formula & space group & system & functional & remark & result & lab value \\
\hline
RbKH2 & P4/mmm & - & PBE+SOC & without LO-TO splitting & top optical phonon 624 cm-1 & - \\
PtHfSe$_4$ & P2/m & under 8 GPa pressure & r²SCAN+rVV10 & doubtful & density of states within about 0.2 eV of the Fermi level 0.056 states/eV per atom & - \\
Mn$_2$YO$_4$ & C2/c & - & PBE+U & not the ground state & largest spin moment on one atom 4.579 μB & - \\
Zn$_5$Cd$_5$S$_2$Te$_8$ & Cm & ε$_{biax}$ = +2% in the (100) plane & PBEsol & - & volume 29.8 Å³/atom & - \\
Ni$_3$PdGeSi & Pmma & under 1.5 GPa pressure & revPBE & - & density of states within about 0.4 eV of the Fermi level 0.581 states/eV per atom & - \\
cubic ZnS & - & - & PBEsol & - & static permittivity 8.9 & static permittivity = 8 (sphalerite) \\
NiSi & P6$_3$/mmc & NiAs-type input structure & PBEsol & - & volume 12.4 Å³/atom & NiSi (Pnma): volume = 12.10 Å³/atom (diffraction) \\
TiWO5 & I4mm & at 12 GPa & LDA & - & volume 15.6 Å³/atom & - \\
FePtNi2 & Pmmm & - & LDA & - & mean Fermi velocity 2.506 10⁵ m/s; spin polarisation near the Fermi level -40.51 %; largest spin moment on one atom 2.645 μB & - \\
SnTiSr$_2$O$_6$ & I4/m & [100] axis strained uniaxially by -1.6% & PBEsol & - & energy relative to the unstrained cell 2.290 meV/atom; uniaxial stress, positive in tension -3.688 GPa & - \\
Cu$_7$Ag$_2$NiPt$_2$ & Pmmm & ε$_{biax}$ = -1.2% in the (001) plane & PBEsol & - & volume 12.7 Å³/atom & - \\
Cs2CuGaI6 & Fm-3m & - & WC & doubtful: it includes the strain energy of another functional's geometry & energy of formation -1.07 eV/atom & - \\
Au3Sn & P-6m2 & at 2.5 GPa & LDA & - & lattice constant a 2.986 Å; lattice constant c 9.416 Å; density 16.20 g/cm³; mean distance to the nearest neighbour 2.884 Å; shortest distance from Sn to its first shell of neighbours 2.986 Å; longest distance from Sn to its first shell of neighbours 2.987 Å & - \\
Al2SbBr & P-6m2 & - & rev-vdW-DF2 & - & energy of formation -0.08 eV/atom & - \\
SrI$_2$ & Pnma & uniaxial strain ∥ [100]: +1.5%, transverse dimensions constant & HSE06@PBE & - & calculated smallest direct gap 4.679 eV & - \\
CdSnN2 & R3m & - & MACE-MPA-0 (machine-learned potential) & - & shear modulus (Hill average) 37.48 GPa; Young's modulus (Hill average) 102.0 GPa; elastic constant C11 180.2 GPa; elastic constant C12 97.32 GPa; elastic constant C13 82.28 GPa; elastic constant C33 211.2 GPa & - \\
EuBaSi$_4$ & Pnma & - & PBE+U & - & lattice constant a 8.678 Å; lattice constant b 6.586 Å; lattice constant c 11.25 Å & - \\
Hf3SiO8 & P2/m & - & PET-OMat-S+D3(BJ) (machine-learned potential) & - & volume 11.4 Å³/atom & - \\
VNi$_3$Mg$_3$O$_8$ & C2/m & - & r2SCAN & - & net moment 0.47 μB/atom & - \\
In2AsP & P3m1 & - & PBEsol & - & volume 26.8 Å³/atom & - \\
TiNiAl & Amm2 & +2% uniaxial strain along [010] & MEAM (force field) & - & volume 14.2 Å³/atom & - \\
Al & - & - & r2SCAN & - & bulk modulus 93 GPa & bulk modulus = 75.5 GPa (293 K, 99.99% purity) \\
MnO & I-4m2 & +1.5% biaxial strain in the (001) plane & r2SCAN & - & largest spin moment on one atom 4.189 μB & unstrained MnO (Fm-3m): ordered moment = 5 μB (for Mn, neutron diffraction) \\
AlGaAs$_2$ & P$\bar{4}$m2 & ε$_{biax}$ = -3% in the (001) plane & GFN1-xTB (tight binding) & - & volume 22.2 Å³/atom & - \\